First-principles data

| Crystal | Space group | Case | Method | Remark | Result | experiment |
|---|---|---|---|---|---|---|
| tetragonal BaCa$_{4}$Cd | No. 123 | - | MS-B86bl | - | cell volume per atom 43.0 A^3/atom | - |
| NaCl-type zinc sulfide | - | - | DFT (r2SCAN) | doubtful: the gap is so narrow that the bands may be crossed or inverted | theoretical smallest direct gap 2.768 eV | ZnS (cubic, F-43m): band gap = 3.68 eV (298 K) |
| orthorhombic GaIn$_{2}$AlN$_{4}$ | No. 65 | - | SevenNet-0 (machine-learned potential) | without LO-TO splitting | ω$_{max}$(Γ) 623 cm⁻¹ | - |
| cubic Pt$_{4}$Al$_{3}$Ga | No. 229 | - | DFT (LDA) | - | density of states N(E) averaged over approximately E$_{F}$ ± 0.4 eV 0.363 states/eV per atom | - |
| wurtzite zinc telluride | No. 186 | [0001], [1-100] shear strain component = +3.38% | hybrid DFT (HSE06) | - | theoretical energy gap 2.22 eV | ZnTe (P63mc): band gap = 2.3 eV (nanostructure, micro-photoluminescence of single nanowires at room temperature) |
| trigonal AgCu$_{3}$Al$_{2}$ | No. 156 | - | hybrid DFT (HSE06) | - | density of states N(E) averaged over approximately E$_{F}$ ± 0.2 eV 0.248 states/eV per atom | - |
| cubic Cs$_{3}$NaTe | No. 221 | - | DFT-PBEsol | doubtful | mean electronic dielectric constant ε$_{∞}$ 7.887; isotropically averaged refractive index n(λ → ∞) 2.808 | - |
| SrZn2P2 | I4/mmm | - | MACE-MPA-0 (machine-learned potential) | - | cell volume per atom 20.8 A^3/atom | - |
| Nb4MoAl | P4/mmm | - | rev-vdW-DF2 | - | theoretical energy gap 0.00 eV | - |
| hexagonal silicon carbide | No. 187 | - | evGW0@r²SCAN | - | theoretical smallest direct gap 2.856 eV | SiC (cubic, F-43m): smallest direct gap = 6.0 eV (300 K) |
| tetragonal La$_{2}$AlCd | No. 123 | constrained to the La$_{2}$InCd lattice | hybrid DFT (HSE06) | - | density of states N(E) averaged over approximately E$_{F}$ ± 0.2 eV 0.518 states/eV per atom; average Fermi velocity 3.694 10⁵ m/s | - |
| trigonal InGa$_{3}$PSb$_{3}$ | No. 156 | uniaxial strain ε = -2% along [1-100] | DFT-PBEsol | - | density of states N(E) averaged over approximately E$_{F}$ ± 0.2 eV 0.089 states/eV per atom; strain energy per atom 2.403 meV/atom; σ$_{uniaxial}$ (tensile > 0) -1.409 GPa | - |
| monoclinic Ga$_{2}$AlB$_{2}$As$_{5}$ | No. 8 | - | MACE-MPA-0 (machine-learned potential) | - | lowest Γ-point phonon frequency excluding acoustic modes (imaginary reported as negative) 64.54 cm⁻¹ | - |
| rhombohedral MgCd$_{4}$Se$_{5}$ | No. 160 | +2.4% equibiaxial strain in (0001), other strain components zero | DFT (r2SCAN) | - | strain energy per atom 11.43 meV/atom; mean in-plane stress (negative in compression) 2.557 GPa | - |
| trigonal W$_{2}$MoGeC$_{4}$ | No. 156 | - | DFT (r2SCAN) | - | lowest Γ-point phonon frequency excluding acoustic modes (imaginary reported as negative) 56.78 cm⁻¹ | - |
| rhombohedral ScAgTe$_{2}$ | No. 160 | - | PBEsol on HSE06 bands + SOC | - | isotropic average of the electron mobility at T = 300 K 51.23 cm2/V·s; ab-plane electron mobility μ$_{e}$ at T = 300 K 53.85 cm2/V·s; μ$_{e}$,∥c (300 K) 45.99 cm2/V·s; hole mobility at 300 K averaged over x, y and z 276.1 cm2/V·s; μ$_{h}$,ab (300 K) 322.5 cm2/V·s; μ$_{h}$,c (300 K) 183.3 cm2/V·s | - |
| monoclinic Ga$_{4}$PNAs$_{2}$ | No. 6 | - | hybrid DFT (HSE06) | - | mixing energy relative to Ga$_{2}$NAs and Ga$_{2}$PAs in the Pmc21 structure 58.49 meV/atom | - |
| tetragonal Sc$_{3}$Ru$_{2}$Ir | No. 123 | - | DFT (r2SCAN) | - | ΔE$_{f}$ -0.79 eV per atom | - |
| MnRh | Pm-3m | - | optPBE-vdW | - | magnetic moment per atom 2.05 μB/atom | - |
| trigonal Al$_{2}$GaN$_{2}$As | No. 156 | - | hybrid DFT (HSE06) | - | bulk modulus B$_{0}$ 125 GPa | - |
| V2CN | P3m1 | on the lattice of Ta2CN | DFT (r2SCAN) | - | density of states N(E) averaged over approximately E$_{F}$ ± 0.2 eV 0.693 states/eV per atom; average Fermi velocity 1.479 10⁵ m/s; degree of spin polarisation around E$_{F}$ 99.88 %; highest spin magnetic moment among all atomic sites 1.701 Bohr magnetons | - |
| tetragonal Al$_{4}$NSb$_{3}$ | No. 121 | uniaxial strain ε = +1.5% along [110] | DFT (r2SCAN) | - | a 5.788 Å; c-axis length 11.01 Å; crystal density 4.387 g/cc; ⟨d$_{NN}$⟩ 2.226 Å; shortest bond length from Al to its first coordination sphere 1.956 Å; maximum first-shell bond length around aluminum 1.959 Å | - |
| rhombohedral Li$_{7}$TaO$_{6}$ | No. 146 | -2.25% equibiaxial strain in (11-20), other strain components zero | DFT (r2SCAN) | without LO-TO splitting | ω$_{max}$(Γ) 790 cm⁻¹ | - |
| CdInPSe | R3m | - | r²SCAN+D3(BJ)-ATM | - | electron band mass 0.08 mₑ | - |